Computed values

Tb$_2$MgS$_4$ (Fd$\bar{3}$m, cubic) by DFT (r2SCAN) -> compression modulus 67 GPa
LuCo$_2$Tl (Pmma, orthorhombic) by DFT (PBEsol) -> compression modulus 100 GPa
CaB$_2$C$_2$ (I4/mcm, tetragonal) by r2SCAN+rVV10 -> compression modulus 145 GPa
MnFe$_3$Al$_8$ (C222, orthorhombic) by DFT (r2SCAN) -> compression modulus 109 GPa
orthorhombic ZnSnN$_2$ (Pna2$_1$, orthorhombic) by DFT (r2SCAN) -> compression modulus 151 GPa
Al$_2$Mo$_2$O$_7$ (P$\bar{1}$, triclinic) by DFT (r2SCAN) -> compression modulus 221 GPa
Ga3MoO6 (Cm) by r2SCAN+U -> compression modulus 173 GPa
KZnC$_{13}$NF$_4$ (P1, triclinic), non-spin-polarized by r2SCAN+rVV10 -> compression modulus 85 GPa
NiScO$_3$ (Cmcm, orthorhombic) by r2SCAN+U -> compression modulus 188 GPa
PtSe (P4$_2$/mmc, tetragonal) by DFT (r2SCAN) -> compression modulus 118 GPa
SrAg$_2$Se$_2$ (I4$_1$/amd, tetragonal) by DFT (r2SCAN) -> compression modulus 37 GPa
WB$_2$ (R$\bar{3}$m, rhombohedral) by DFT (r2SCAN) -> compression modulus 322 GPa; vs measured: WB2 (P63/mmc): bulk modulus 349 GPa (powder, ultrasonic)
LuCoC (P4$_2$/mmc, tetragonal) by DFT (r2SCAN) -> compression modulus 145 GPa
MgMo$_2$CN$_2$ (R$\bar{3}$m, rhombohedral) by DFT (r2SCAN) -> compression modulus 291 GPa
Se2Br2 (Aea2) by r2SCAN+rVV10 -> compression modulus 10 GPa
Mg$_3$VCoNi (F$\bar{4}$3m, cubic) by DFT (r2SCAN) -> compression modulus 86 GPa